First-principles data

Compound; Symmetry; Method; Resistivity from phonons at 300 K (in the basal plane) [μΩ cm]; Resistivity from phonons at 300 K (along c) [μΩ cm]; Electron-phonon coupling constant λ; Electrons' mean free path at 300 K [nm]; expt.
MoAlSi; P3_212; r2SCAN meta-GGA; 69.59; 28.56; 0.401; 4.339; -
PtAl; P4/nmm; r2SCAN meta-GGA; 7.196; 6.594; 0.342; 16.89; PtAl (cubic chiral B20 (FeSi type), P213): resistivity 51 μΩ cm (single crystal, 300 K, electrical transport)